DFT results

VPd3 (space group Fmmm) was studied in DFT-PBE, where its formation energy equals -0.26 eV per atom. Within DFT-PBEsol, trigonal CaPPb2Sb (space group No. 156) is found to have a bulk modulus of 33 GPa. trigonal S7TeW4 (space group No. 156) (+1.5% strain applied along the [11-20] axis) was studied in GFN1-xTB (tight binding), where its mean electron effective mass equals 0.63 electron masses. Within DFT-PBE, orthorhombic PdPt2Te3 (space group No. 36) is found to have a volume of 22.4 Å³ per atom. Within PBE+U, hexagonal GaHgMn4O7 (space group No. 194) is found to have a lattice constant a of 3.479 Å and a lattice constant c of 34.07 Å. Within PET-OMat-S (machine-learned potential), orthorhombic HfO6Sr2Ti (space group No. 25) ((010) plane strained biaxially by +3%, remaining dimensions unchanged) is found to have an energy relative to the unstrained cell of 21.02 meV/atom and a mean in-plane stress, positive in tension of 7.524 GPa. Within DFT-PBEsol, trigonal CdMnSe2 (space group No. 156) is found to have a largest spin moment on one atom of 4.184 μB. Within DFT-PBE, hexagonal Co2GeNi2Si (space group No. 187) (at a pressure of 2 GPa) is found to have a volume of 11.2 Å³ per atom. monoclinic GaIn7Se4Te4 (space group No. 6) (-1% strain applied along the [100] axis) was studied in r2SCAN+D3(BJ), where its lattice constant a equals 7.095 Å, its lattice constant b equals 4.154 Å, its lattice constant c equals 17.38 Å, its density equals 5.510 g/cm³, its mean distance to the nearest neighbour equals 2.679 Å and its shortest distance from Ga to its first shell of neighbours equals 2.498 Å. A two-dimensional crystal of AsSbSe3 was studied in RPBE, where its calculated smallest direct gap equals 0.981 eV. Within HSEsol, R-phase BiFeO3 is found to have a calculated band gap of 3.11 eV. Within DFT-PBE, anatase O2Ti (space group No. 141) is found to have a volume of 11.7 Å³ per atom. In experiments on it, the volume is 11.36 Å³/atom (diffraction).